Simulation summary

| formula | space group | system | functional | remark | result | lab value |
|---|---|---|---|---|---|---|
| Sr2FeO3F | I4mm, #107 | neutral strontium-site vacancy (next to 4 F and 5 O), supercell of 28 atoms | r2SCAN+rVV10 | - | net spin magnetization integrated over the cell 2 μ_B; largest single-site spin moment (m_max) 3.776 μ_B | - |
| Al2Ga2TeSeS2 | Cm, #8 | - | PET-OMAD-S+D3(BJ) (machine-learned potential) | - | Voigt–Reuss–Hill shear modulus 20.03 GPa; isotropic Young's modulus in the Voigt–Reuss–Hill (VRH) scheme 49.84 GPa; highest Γ-point phonon frequency of the simulation cell 408.6 cm-1; Poisson's ratio (Voigt–Reuss–Hill average) 0.244 | - |
| La2IrPd | P2_1/m, #11 | - | PET-MAD-S 1.6 (machine-learned potential) | - | E_form -0.8 eV per atom | - |
| ZrPd2In | P4/mmm, #123 | - | LDA (VWN) | - | electronic density of states near the Fermi level (within about 0.2 eV) 0.619 states/eV per atom; average band velocity magnitude at E_F 3.673 10⁵ m/s | - |
| Hf3GaC | Cmcm, #63 | substitutional manganese impurity at the hafnium site (14-fold site), dopant: Mn, 8.33% | PBEsol | doubtful | electronic density of states near the Fermi level (within about 0.4 eV) 0.626 states/eV per atom; net spin magnetization integrated over the cell 2.297 μ_B; largest single-site spin moment (m_max) 2.376 μ_B | - |
| Heusler MnCo2Ge | - | substitutional molybdenum impurity at the manganese site, 1 of 8 replaced | r2SCAN | - | length of lattice vector a 5.717 Å; mean distance between the dopant and its 8 nearest neighbours 2.467 Å; relative change in mean atomic volume 1.698 % | - |
| PtPd3Te8 | P-3m1, #164 | substitutional sulfur impurity at the tellurium site (site 4 of 4), dopant: S, 4.17% | r2SCAN | - | length of lattice vector a 4.038 Å; c 21.23 Å; mean distance between the dopant and its 3 nearest neighbours 2.506 Å; relative change in mean atomic volume -0.684 % | - |
| Ga7AlN6P2 | Cm, #8 | substitutional carbon impurity at the phosphorus site (next to 1 Al and 3 Ga), 1 of 4 replaced | PET-OMat-S+D3(BJ) (machine-learned potential) | - | energy of substitution 1.1 eV | - |
| Ga4AlP3As2(11-20) surface | R3m, #160 | film thickness 7.8 Å | r2SCAN | - | CBM depth below vacuum 4.1 eV | - |
| Au2BrI | - | substitutional zinc impurity at the gold site in a sheet, dopant: Zn, 25% | WC | doubtful | vacuum work function 4.5 eV | - |
| Cs2SiH6 | Fm-3m, #225 | substitutional aluminum impurity at the silicon site, 1 of 8 replaced | r2SCAN | - | net spin magnetization integrated over the cell 1 μ_B; largest single-site spin moment (m_max) 0.113 μ_B | - |
| α-Cu3V2O8 | P-1 | W substituting for V, 1 in 4 | HISS | doubtful | computed maximum bandgap in the neighbourhood of the Fermi energy 1.063 eV | undoped Cu3V2O8 (P-1): band gap 2.18 eV (powder, diffuse reflectance) |
| MgLaCuP2 | P3m1, #156 | substitutional antimony impurity at the magnesium site, 1 of 6 replaced | HSE06 | doubtful: it includes the strain energy of another functional's geometry | energy of substitution 3.4 eV | - |
| Sn3Ge5S3Te5 | Pm | - | rVV10 | - | compression modulus 28 GPa | - |
| Sr2Ag(001) surface | Pnma, #62 | film thickness 11.1 Å | LDA | - | vacuum work function 2.7 eV | - |
| Ag5Cu3 | Cm | neutral Ag vacancy (site 2 of 4), 32-atom cell | HISS | - | electronic density of states near the Fermi level (within about 0.4 eV) 0.220 states/eV per atom | - |